First-principles data

Ca₃Ir₂Ge₂ (calcium iridium germanide) [Pbcm] was studied in hybrid DFT (HSE06), where its calculated E_gap equals 0.0 eV. Within DD-RSH-CAM with spin-orbit coupling, ZrSe₃ (zirconium selenide) [P2₁/m] is found to have a calculated E_gap of 1.0 eV. Experimentally, it has an optical gap of 1.2 eV (ZrSe3 type, optical absorption). LiCa₄B₃N₆ [Im3̄m] was studied in hybrid DFT (HSE06), where its calculated E_gap equals 3.4 eV. CoHg₈As₇P₈ [P1] was studied in hybrid DFT (HSE06), where its calculated E_gap equals 0.3 eV. AgZn₂AlS₄ (silver zinc aluminum sulfide) [I4̄2m] was studied in hybrid DFT (HSE06), where its calculated E_gap equals 3.1 eV. Cs₁₆Cu₁₆PoSe₁₅ [Fmm2] was studied in HSEsol, where its calculated E_gap equals 2.4 eV. Within r²SCAN+rVV10, ScNiGa5 [P4/mmm] is found to have a calculated E_gap of 0.0 eV. InAlSb₂ (indium aluminum antimonide) [P4̄m2] was studied in DD-r²SCANH with spin-orbit coupling, where its calculated E_gap equals 1.1 eV. Within hybrid DFT (HSE06), Rb₈Ta₆O₁₉ (rubidium tantalum oxide) [R3̄] is found to have a calculated E_gap of 4.6 eV. intermetallic AgPb₂ [I4/mcm] (no spin) was studied in DFT (r2SCAN), where its calculated E_gap equals 0.0 eV. GdHg5 [Cmmm] was studied in DFT (r2SCAN), where its calculated E_gap equals 0.0 eV. Cs₂SCl₆ [Fm3̄m] was studied in hybrid DFT (HSE06), where its calculated E_gap equals 2.9 eV. YCrO₃ (yttrium chromium oxide) [Pnma] was studied in hybrid DFT (HSE06), where its calculated E_gap equals 4.4 eV. Y₆GaSe₅ (yttrium gallium selenide) [C2/m] was studied in r²SCANh, where its calculated E_gap equals 0.0 eV. Bi₃SbS₆ [P2₁/m] was studied in hybrid DFT (HSE06), where its calculated E_gap equals 2.1 eV. Co₃Ta₄Se₁₂ (cobalt tantalum selenide) [P1̄] was studied in hybrid DFT (HSE06), where its calculated E_gap equals 0.4 eV. SrPbO₂ (strontium lead oxide) [C2/c] was studied in hybrid DFT (HSE06), where its calculated E_gap equals 2.2 eV. Zn₇Sb₂O₁₂ [C2/c] was studied in DFT (r2SCAN), where its calculated E_gap equals 1.4 eV. Within hybrid DFT (HSE06), KNd₂CuS₄ (potassium neodymium copper sulfide) [Cmcm] (remark: 4f levels left out) is found to have a calculated E_gap of 1.9 eV. SnNbO₄ (tin niobium oxide) [Cm] was studied in hybrid DFT (HSE06), where its calculated E_gap equals 2.0 eV. Within hybrid DFT (HSE06), Li₄Bi₂O₅ (lithium bismuth oxide) [P1̄] is found to have a calculated E_gap of 3.5 eV. Within DD-RSH-CAM with spin-orbit coupling, Mo₂SeS₃ [P3m1] is found to have a calculated E_gap of 1.2 eV. Measurements on Mo2SeS3 (alloy, P63/mmc) find an optical gap of 1.79 eV (1 layer, photoluminescence). Within r²SCAN+rVV10, MgSbF₅ [P2₁/c] is found to have a calculated E_gap of 4.7 eV. Within r²SCANh, AgCu₂₃Ta₈Se₃₂ (silver copper tantalum selenide) [P4̄2m] is found to have a calculated E_gap of 2.4 eV. FeB₂ (iron boride) [Pnma] was studied in hybrid DFT (HSE06), where its calculated E_gap equals 1.2 eV. Ca₃Bi₂Te₆ (calcium bismuth telluride) [R3̄m] was studied in G0W0 with spin-orbit coupling, where its calculated E_gap equals 0.7 eV. Within DFT (r2SCAN), Cu₂MgGeSe₄ [Pmn2₁] is found to have a calculated E_gap of 0.6 eV. Within hybrid DFT (HSE06), YBi₂O₄Br [P4/mmm] is found to have a calculated E_gap of 2.3 eV. Within hybrid DFT (HSE06), Pb₂Ta₂O₇ (lead tantalum oxide) [Cmc2₁] is found to have a calculated E_gap of 4.1 eV. pyrochlore Y₂Hf₂O₇ [Fd3̄m] (start: r²SCAN) was studied in GW (G0W0@r²SCAN), where its calculated E_gap equals 5.4 eV. Ag₈NiSn₃Te₄S₈ [Cm] was studied in hybrid DFT (HSE06), where its calculated E_gap equals 0.0 eV. Y₁₅VO₁₈(O₂)₇ [Cm] (no spin) was studied in DFT (r2SCAN), where its calculated E_gap equals 2.5 eV.